Crystal  Symmetry  System  Method  Result  measured
NiRuHfSi2  I-4m2  -  PET-OMat-S (machine-learned potential)  shear modulus (Hill average) 81.24 GPa; Young's modulus (Hill average) 212.8 GPa; elastic constant C11 261.1 GPa; elastic constant C12 153.8 GPa; elastic constant C13 132.2 GPa; elastic constant C33 322.4 GPa  -
In6ZnSiN8  P3m1  -  GFN1-xTB (tight binding)  shear modulus (Hill average) 29.02 GPa; Young's modulus (Hill average) 77.27 GPa; elastic constant C11 117.3 GPa; elastic constant C12 58.98 GPa; elastic constant C13 52.02 GPa; elastic constant C33 126.0 GPa  -
SrRu2NbO6  Fm-3m  -  SevenNet-0 (machine-learned potential)  shear modulus (Hill average) 26.72 GPa; Young's modulus (Hill average) 76.62 GPa; elastic constant C11 267.0 GPa; elastic constant C12 155.2 GPa; elastic constant C44 15.50 GPa  -
NbCrO4  Cmmm  -  PET-OMat-S (machine-learned potential)  shear modulus (Hill average) 82.11 GPa; Young's modulus (Hill average) 216.1 GPa; Poisson's ratio (Hill average) 0.316; longitudinal speed of sound in a polycrystal 7.756 km/s; transverse speed of sound in a polycrystal 4.022 km/s; elastic Debye temperature 595.7 K  NbCrO4 (alloy, P42/mnm): shear modulus = 100 GPa, Young's modulus = 253 GPa
ScGaN2  P4/mmm  -  PET-OMat-S (machine-learned potential)  shear modulus (Hill average) 132.0 GPa; Young's modulus (Hill average) 321.7 GPa; elastic constant C11 404.4 GPa; elastic constant C12 53.19 GPa; elastic constant C13 122.7 GPa; elastic constant C33 310.8 GPa  -
ordered AlP0.25As0.75  Pmm2  -  LAK  shear modulus (Hill average) 50.07 GPa; Young's modulus (Hill average) 123.6 GPa; Poisson's ratio (Hill average) 0.234; Vickers hardness (empirical estimate) 7.561 GPa; longitudinal speed of sound in a polycrystal 6.599 km/s  -
TiLaO2Se  P4/mmm  -  SevenNet-0 (machine-learned potential)  shear modulus (Hill average) 44.72 GPa; Young's modulus (Hill average) 121.4 GPa; elastic constant C11 262.7 GPa; elastic constant C12 180.1 GPa; elastic constant C13 63.67 GPa; elastic constant C33 193.2 GPa  -
BeTe2  Pa-3  -  PET-OMat-S+D3(BJ) (machine-learned potential)  shear modulus (Hill average) 34.21 GPa; Young's modulus (Hill average) 86.04 GPa; elastic constant C11 88.23 GPa; elastic constant C12 44.62 GPa; elastic constant C44 46.26 GPa; Poisson's ratio (Hill average) 0.258  -
zinc-blende Si0.5Ge0.5  F-43m  -  PET-MAD-S 1.6 (machine-learned potential)  shear modulus (Hill average) 47.42 GPa; Young's modulus (Hill average) 118.3 GPa; elastic constant C11 123.9 GPa; elastic constant C12 55.10 GPa; elastic constant C44 58.81 GPa  -
MgZnO2  I-42d  -  rigid-ion Morse (force field)  shear modulus (Hill average) 33.79 GPa; Young's modulus (Hill average) 93.59 GPa; elastic constant C11 152.9 GPa; elastic constant C12 126.8 GPa; elastic constant C13 127.1 GPa; elastic constant C33 152.3 GPa  -
ZnSe  P63mc  on the lattice of ZnS  LDA  shear modulus (Hill average) 21.45 GPa; Young's modulus (Hill average) 61.14 GPa; elastic constant C11 161.8 GPa; elastic constant C12 131.3 GPa; elastic constant C13 107.3 GPa  unstrained ZnSe (F-43m): shear modulus = 28.5 GPa (polycrystal), Young's modulus = 70 GPa
cubic perovskite YAlO3  Pm-3m  -  MACE-MPA-0+D3(BJ) (machine-learned potential)  shear modulus (Hill average) 137.8 GPa; Young's modulus (Hill average) 337.0 GPa; elastic constant C11 376.7 GPa; elastic constant C12 115.4 GPa; elastic constant C44 142.8 GPa  -